formula & symmetry & case & functional & remark & result & experiment \\
\hline
hexagonal InBeAs & P6$_3$/mmc, no. 194 & - & DFT (r2SCAN) & - & mean atomic volume 21 A^3/atom & - \\
rhombohedral Ta$_6$NbC$_7$ & R$\bar{3}$m, no. 166 & at a pressure of 3 GPa & DFT (PBEsol) & - & mean density of states in a window of roughly ±0.4 eV centred on E$_F$ 0.310 states/eV per atom & - \\
half-Heusler yttrium palladium bismuthide & - & - & DFT (PBEsol) & - & G$_H$ 41.75 GPa; Hill Young's modulus E$_H$ 108.1 GPa; stiffness matrix element C11 141.6 GPa; stiffness matrix element C12 61.27 GPa; stiffness matrix element C44 42.83 GPa; Hill-averaged Poisson ratio 0.295 & - \\
cubic LaPb$_3$ & Pm$\bar{3}$m, no. 221 & - & DFT (PBE) & - & mean density of states in a window of roughly ±0.2 eV centred on E$_F$ 0.679 states/eV per atom; G$_H$ 15.68 GPa; Hill Young's modulus E$_H$ 42.09 GPa; stiffness matrix element C11 57.20 GPa; stiffness matrix element C12 37.98 GPa; stiffness matrix element C44 21.77 GPa & - \\
orthorhombic VWO$_5$ & Amm2, no. 38 & - & CHGNet 0.3.0 (machine-learned potential) & without LO-TO splitting & highest phonon wavenumber at q = 0 (without LO–TO splitting) 761 1/cm & - \\
trigonal SrCu$_2$As$_2$ & P$\bar{3}$m1, no. 164 & - & DFT (LDA) & - & mean density of states in a window of roughly ±0.2 eV centred on E$_F$ 0.683 states/eV per atom & - \\
rock-salt HfN & Fm-3m & +1.5% biaxial strain in the (001) plane & DFT (PBE) & - & mean atomic volume 12 A^3/atom & unstrained HfN (Fm-3m): volume = 11.53 Å³/atom (diffraction) \\
trigonal Ge$_2$As$_2$Te$_5$ & P$\bar{3}$m1, no. 164 & - & GW (G₀W₀@PBE) & - & calculated minimum direct band gap 0.471 eV & - \\
rhombohedral TiFeO$_3$ & R3m, no. 160 & - & DFT (PBE) & - & maximum local spin moment 3.433 μ_B & TiFeO3 (R-3): ordered moment = 4 μB (for Fe, approximate, neutron diffraction) \\
orthorhombic TaSi$_3$C$_2$Ge$_2$ & Cmm2, no. 35 & - & AM05 & - & mean density of states in a window of roughly ±0.2 eV centred on E$_F$ 0.389 states/eV per atom & - \\
VS$_2$ (vanadium disulfide) & - & 2D sheet & DFT (PBEsol) & - & nearest-neighbor distance averaged over all atoms 2.331 Å; separation of the outermost nuclei along the surface normal 2.950 Å; cell parameter a 3.126 Å; mean bond length between the S site and its 3 nearest neighbours 2.331 Å & - \\
Ag5CdSn2 & Pmm2 & - & PET-OMAD-S (machine-learned potential) & - & formation energy from the elements 0.0 eV per atom & - \\
trigonal Zn$_3$S$_2$Se & P3m1, no. 156 & - & DFT (r2SCAN) & - & hole effective mass m$_h$* harmonically averaged over directions 0.415 m_e & - \\
orthorhombic Nb$_2$MoRu$_3$Si$_3$ & Amm2, no. 38 & - & DFT (PBE) & - & mean density of states in a window of roughly ±0.2 eV centred on E$_F$ 0.741 states/eV per atom & - \\
HfZr2MoC2N2 & Cm & +0.75% biaxial strain in the (001) plane & DFT (PBEsol) & - & calculated VBM–CBM gap 0.0 eV & - \\
tetragonal In$_2$GaP$_3$ & I$\bar{4}$m2, no. 119 & - & DFT (PBE) & - & formation energy from the elements -0.3 eV per atom & - \\
AlN & F-43m & +1% biaxial strain in the (111) plane & DFT (PBE) & - & static k value 9 & AlN (F-43m): static permittivity = 8.07 (film, from the ellipsometric dielectric function) \\
beta-silicon nitride & - & (11$\bar{2}$0) in-plane biaxial strain of +1.6% & r²SCAN+D4 & without LO-TO splitting & highest phonon wavenumber at q = 0 (without LO–TO splitting) 1050 1/cm & unstrained Si3N4 (P63/m): highest zone-centre phonon = 1047 cm⁻¹ (Raman) \\
chalcopyrite silver indium diselenide & - & (001) in-plane biaxial strain of -1% & DFT (LDA) & without LO-TO splitting & highest phonon wavenumber at q = 0 (without LO–TO splitting) 214 1/cm & unstrained AgInSe2 (I-42d): highest zone-centre phonon = 219 cm⁻¹ (single crystal, polarised far-infrared reflectivity at room temperature) \\
fergusonite yttrium tantalate & C2/c, no. 15 & - & DFT (PBEsol) & - & formation energy from the elements -3.4 eV per atom & formation enthalpy = -2067 kJ/mol (powder, 298 K, oxide melt solution calorimetry) \\
monoclinic HfSSe & P2/m, no. 10 & - & PET-MAD-S 1.6+D3(BJ) (machine-learned potential) & - & bulk modulus B$_0$ 33 GPa & - \\
orthorhombic ZrTi$_3$Si$_4$ & Cmc2$_1$, no. 36 & - & MACE-MPA-0 (machine-learned potential) & - & G$_H$ 86.82 GPa; Hill Young's modulus E$_H$ 216.8 GPa; Hill-averaged Poisson ratio 0.249; polycrystalline P-wave velocity 7.493 km s⁻¹; shear sound speed (polycrystalline) 4.334 km s⁻¹; Debye temperature from elastic wave velocities 573.3 K & - \\
monoclinic In$_3$PAsSb & Cm, no. 8 & (001) in-plane biaxial strain of +2.25% & DFT (PBE) & - & strain energy 7.375 meV/atom; average in-plane normal stress (+ tensile, − compressive) 1.662 GPa & - \\
BaSnO$_2$ & - & 2D sheet & DFT (PBEsol) & doubtful & calculated minimum direct band gap 1.258 eV & - \\